First-principles data

With HSE, we obtain for Y4TaN5 (space group I4) a DOS within ~0.4 eV of EF of 0.190 states/eV per atom.
Calculations on a neutral missing O atom (v(O)) (next to 4 Cd and 2 Zn) in Cd3ZnO4 (cadmium zinc oxide) (space group Cmmm, no. 65) (32-atom cell) with r²SCAN0 yield a calculated largest Eg near the Fermi energy of 1.755 eV and a calculated HOMO-LUMO gap of 1.755 eV. In experiments on undoped Cd3ZnO4 (alloy, Fm-3m), the optical gap is 2.8 eV.
With MGGAC, we obtain for a two-dimensional crystal of ScBi2SbTe6 (space group Pm, no. 6) (1 layer) (remark: doubtful) an electron affinity χ of 4.44 eV.
With SOGGA11, we obtain for As substituting for Si (next to 4 Mo, 2 Si and 4 Ti) in Ti4Mo2Si5 (space group C2/c) (1 in 20) a DOS within ~0.4 eV of EF of 0.527 states/eV per atom.
Calculations on intermetallic Sc4RuZnGa2 (space group R-3m, no. 166) with HSE12s yield a DOS within ~0.4 eV of EF of 0.365 states/eV per atom.
With GGA-PBEsol, we obtain for a neutral missing Cs atom (v(Cs)) in CsSnFBr2 (space group P-1, no. 2) (30-atom cell, from the pure elements) (remark: doubtful: it relaxed to a cell whose proportions differ from the given one's by over 8%) an E_form of 4.16 eV.
Calculations on the neutral H interstitial (H(i)) in Sn2GeS2Se4 (space group P3m1, no. 156) (36-atom cell, from the pure elements) with GAM (remark: doubtful: it includes the strain energy of another functional's geometry) yield an E_form of -0.08 eV.
With r²SCAN+rVV10, we obtain for a neutral missing Cr atom (v(Cr)) in CrPt6Sb (chromium platinum antimonide) (space group P4/mmm, no. 123) (32-atom cell) a DOS within ~0.4 eV of EF of 0.804 states/eV per atom, a spin polarisation near the Fermi level of 36.12 %, a total magnetization of the cell of 11.26 μ_B and a maximum spin magnetic moment on a single atom of 3.304 μ_B.
With DFT-LDA, we obtain for a film, in (11-20) orientation, of intermetallic AgZnGa (about 9 Å thick) (remark: doubtful) a DOS within ~0.2 eV of EF of 0.319 states/eV per atom.
Calculations on LaMnSiN (space group P4/nmm, no. 129) with HSE yield a DOS within ~0.4 eV of EF of 0.369 states/eV per atom, a spin polarisation near the Fermi level of -19.70 % and a maximum spin magnetic moment on a single atom of 3.475 μ_B.
Calculations on the (001) face of Pt2GaSi (platinum gallium silicide) (space group P2_1/m, no. 11) (18.7 Å film) with r²SCAN yield an avg. NN distance rNN of 2.440 Å, a slab thickness between the outermost nuclei of 17.52 Å and a separation of the closest pair of atoms of 2.383 Å.
With r²SCAN, we obtain for substitutional S on the Cl site (S(Cl)) (4-fold site) in KCl3 (potassium chloride) (space group P-1, no. 2) (1 in 24) an a of 5.478 Å, a b-axis lattice constant of 6.053 Å, a c-axis length of 7.900 Å, a mean dopant-site bond length (CN = 2) of 2.346 Å and a relative change in mean atomic volume of 0.126 %.